First-principles data

[GGA-PBEsol] InAg3O2 (Cmce), -0.5% biaxial strain in the (100) plane: electronic density of states near the Fermi level (within about 0.4 eV) = 0.118 states/eV per atom
[AM05] hexagonal Mo1 N2 Nb1 (P-6m2): mean atomic volume = 10.2 Å³ per atom
[r²SCAN] cubic InN (indium nitride) (Pa-3): lowest ω_opt(Γ) (< 0 if imaginary) = 74.47 1/cm
[PET-OMAD-S (machine-learned potential)] half-Heusler TiPtGe (F-43m), uniaxial strain ε = +2.4% along [001]: mean atomic volume = 17.4 Å³ per atom
[Tersoff (force field)] GeSi7 (R3), -0.5% biaxial strain in the (0001) plane: mean atomic volume = 18.5 Å³ per atom
[r²SCAN] cubic Ga2 Li1 Ni1 (Fm-3m), lattice fixed to that of LiPtGa2: net spin moment = 0.00 μB per atom
[r²SCAN] monoclinic C3 Nb2 Ta1 (C2/m), 50% unlike-species pairs, C2/m ordering: electronic density of states near the Fermi level (within about 0.4 eV) = 0.396 states/eV per atom, energy difference ΔE with respect to the C2/m arrangement having 44% dissimilar-atom pairs = -0.325 meV atom⁻¹
[GW (G0W0 from PBE)] rhombohedral Ga1 O3 Sc1 (R3c): theoretical direct gap E_g,dir = 5.640 eV
[GGA-PBEsol] monoclinic Fe1 Mo1 Si2 (P2_1): shortest bond length from Mo to its first coordination sphere = 2.436 Å, distance from Mo to its farthest first-shell neighbor = 2.906 Å
[GGA-PBEsol] Cs2Pb2H3Br3 (Pmm2) (remark: doubtful): electron band mass = 0.96 m_e
[GGA-PBE] manganese titanate-I, [1-100], [11-20] shear strain component = +2.25% (remark: doubtful): harmonic mean of the directional hole effective masses = 3.715 m_e
[r²SCAN] ScGa2AlN4 (P-42m): electron band mass = 0.27 m_e
[MACE-MPA-0 (machine-learned potential)] Pb8S7Se (P2/m): mean atomic volume = 27.6 Å³ per atom
[WC] trigonal PtBi2 (platinum dibismuthide) (P31m), -3% biaxial strain parallel to (0001), zero out-of-plane strain: electronic density of states near the Fermi level (within about 0.2 eV) = 0.359 states/eV per atom
[PW91] monoclinic Ge1 Si3 Ti4 (P2/m): electronic density of states near the Fermi level (within about 0.2 eV) = 0.516 states/eV per atom
[GGA-PBEsol] tetragonal Al3 Cu2 Ga3 (P-4m2), under 5 GPa: electronic density of states near the Fermi level (within about 0.2 eV) = 0.325 states/eV per atom
[GGA-PBE] orthorhombic Ge2 Ni1 Ti1 (Pmn2_1): theoretical band-gap energy = 0.00 eV
[PET-OMat-S (machine-learned potential)] rhombohedral Al1 B1 N2 (R3m): lowest ω_opt(Γ) (< 0 if imaginary) = 308.9 1/cm
[GGA-PBEsol] monoclinic C5 Ge3 Si4 Sn4 (Pm), (100) in-plane biaxial strain of -2.25% (remark: doubtful): energy relative to the unstrained structure = 12.81 meV atom⁻¹
[PET-OMat-S (machine-learned potential)] monoclinic O5 Si1 W1 (Pm): frequency of the highest optical mode at Γ in the computed cell = 1034 1/cm
[WC+SOC] hexagonal Li1 Pd1 (P-6m2), (10-10) in-plane biaxial strain of -1.5%: electronic density of states near the Fermi level (within about 0.2 eV) = 0.312 states/eV per atom, mean magnitude of the group velocity on the Fermi surface = 7.580 10⁵ m/s
[r²SCAN] orthorhombic BiNbO4 (bismuth niobate) (Cmmm): mean atomic volume = 14.1 Å³ per atom; vs experiment: BiNbO4 (P-1): volume = 13.55 Å³/atom (diffraction)
[SevenNet-0 (machine-learned potential)] monoclinic Ge2 Ni1 Pd1 (P2_1/c): mean atomic volume = 15.1 Å³ per atom
[GGA-PBE] tetragonal O8 Ti3 Zr1 (P-4m2), under 8 GPa: mean atomic volume = 11.9 Å³ per atom